Computed values

Compound; Symmetry; Case; measured; Functional; Remark; Result
LaGdGe2Sn2; I-4m2; superlattice with a 1 + 1 repeat; -; PBE; -; volume 26.9 Å³ per atom
Y2MnNiO6; P-6m2; superlattice with a 1 + 1 repeat; -; LDA; doubtful: the k-mesh, or the interpolation on it, may be too coarse; "density of states within about 0.4 eV of the Fermi level 0.273 states/eV per atom; spin polarisation near the Fermi level 18.08 %"
Pt3Se4Te2; -; sheet; -; LDA; doubtful; density of states within about 0.2 eV of the Fermi level 0.248 states/eV per atom
HfTiCN; Pm; superlattice with a 2 + 2 repeat; -; LDA; doubtful: it includes the strain energy of another functional's geometry; energy of formation -1.54 eV per atom
ordered In0.5Al0.5ScO3; R3; -; -; LDA; -; mean electron mass 0.52 electron masses
MoTe2; -; sheet, two layers, turned 180°, Te over a hollow; -; optB86b-vdW; -; ionization potential 5.07 eV
LuScPBi; P2_1/m; superlattice with a 2 + 2 repeat; -; PET-OMat-S (machine-learned potential); -; volume 23.9 Å³ per atom
MgZnSSe; Pm; 2 + 2 superlattice; -; PBE; -; "density 3.574 g/cm³; mean distance to the nearest neighbour 2.432 Å; lattice constant a 6.992 Å; lattice constant b 4.037 Å; lattice constant c 13.22 Å; β of the conventional cell 90.03 °"
ordered Hf0.5Ti0.5Ta0.5Nb0.5N2; P2; superlattice with a 2 + 2 repeat; -; PBEsol; -; volume 10.4 Å³ per atom
InS; -; sheet; -; PBE+D3(BJ); -; electron affinity 4.50 eV
vanadium; Im-3m; -; plasma energy = 4.9 eV (295 K, Drude fit); PBEsol; -; "density of states within about 0.4 eV of the Fermi level 1.632 states/eV per atom; Drude plasma energy (mean over directions) 8.081 eV; resistivity times mean free path, ρλ (mean over directions) 3.507 10⁻¹⁶ Ω m²"
zinc-blende Si0.5Ge0.5; -; superlattice with a 1 + 1 repeat; -; PBEsol; -; "shear modulus (Hill average) 57.47 GPa; Young's modulus (Hill average) 139.4 GPa"